We ran HISS+SOC on barium nickelate (P6₃mc, #186) (+1.6% uniaxial strain along [1-100]) and found that its computed smallest direct gap is 3.701 eV.
We ran DD-r2SCANH on Ag₃TaSSe₃ (R3m, #160) and found that its computed smallest direct gap is 3.628 eV.
We ran HSE06 on Cs₂LiTlCl₆ (Fm3̄m, #225) and found that its computed smallest direct gap is 2.968 eV.
We ran rVV10 on Mo3SSe4Te (Cm) and found that its computed smallest direct gap is 1.221 eV.
We ran GW (G0W0@HSE06) on ZnAl2Te4 (P-42m) and found that its computed smallest direct gap is 2.629 eV.
We ran N12 on CaF2 (Fm-3m) (+1% biaxial strain in the (110) plane) and found that its computed smallest direct gap is 8.103 eV. As measured, unstrained CaF2 (Fm-3m) has a smallest direct gap of 12.1 eV (far-UV reflectance).
When GaAl2P3 (P3m1) (-3.6% biaxial strain in the (0001) plane, other dimensions held) is calculated with HSE06, the computed smallest direct gap is 3.388 eV.
When CaMgS₂ (P4/mmm, #123) is calculated with HSE06, the computed smallest direct gap is 3.367 eV and the hole mass (harmonic mean over directions) is 0.458 m_e.
We ran r2SCAN50 on InGa₂Al₃Sb₆ (P3m1, #156) (+2% biaxial strain in the (11-20) plane) and found that its computed smallest direct gap is 2.541 eV.
When H₅NF₂ (Imm2, #44) is calculated with rVV10, the computed smallest direct gap is 6.648 eV.
We ran GW (G0W0@PBE) on α-PbO2-type GeO2 (Pbcn) and found that its computed smallest direct gap is 3.628 eV. Measurements on GeO2 (rutile, P42/mnm) find a band gap of 4.68 eV.
When trifluorosilane (Cmc2₁, #36) (at 4.5 GPa) is calculated with DD-r2SCANH, the computed smallest direct gap is 13.66 eV.
When Si₅C₃ (I4̄2m, #121) is calculated with LDA, the computed smallest direct gap is 0.249 eV.
We ran PBEsol0 on IGZO (R3m, #160) (-1% uniaxial strain along [0001]) and found that its computed smallest direct gap is 3.665 eV. Experiment gives unstrained InGaZnO4 (R-3m) a band gap of 3.5 eV (single crystal).
When Ga₂AlN₃ (I4̄m2, #119) (at 5 GPa) is calculated with evGW@r2SCAN, the computed smallest direct gap is 4.624 eV. In experiments on Ga2AlN3 (alloy, P63mc), the band gap is 4.09 eV (film, photoluminescence peak).
When SnSi₃O₈ (C2/m, #12) is calculated with HSE06, the computed smallest direct gap is 5.511 eV.
We ran LAK on HfGeSi2O8 (Immm) and found that its computed smallest direct gap is 3.332 eV.
We ran HSE06 on Ba₄ZnCdAs₄ (Cm, #8) and found that its computed smallest direct gap is 1.056 eV.
We ran optB88-vdW on Ba₂SiSe₅ (Cm, #8) and found that its computed smallest direct gap is 0.911 eV.
When Ba₂YAu₅S₆ (C2/m, #12) (on the lattice of Ba2YAg5S6) is calculated with DD-r2SCANH, the computed smallest direct gap is 1.897 eV.
We ran GW (G0W0@r2SCAN) on BaSnTe2 (R-3m) (on the lattice of SrSnTe2) and found that its computed smallest direct gap is 1.746 eV.
When c-indium oxide is calculated with OFR2, the computed smallest direct gap is 1.095 eV. Experimentally, In2O3 (Ia-3) has a band gap of 2.8 eV (cubic, direct).
We ran HSE06 on CaMg2N2 (P-3m1) (-1.5% uniaxial strain along [0001]) and found that its computed smallest direct gap is 3.334 eV. Experimentally, unstrained CaMg2N2 (trigonal P-3m1) has a band gap of 3.2 eV (powder, 300 K, diffuse reflectance).
When SrMg₂P₂ (I4/mmm, #139) is calculated with PBEsol, the computed smallest direct gap is 1.207 eV.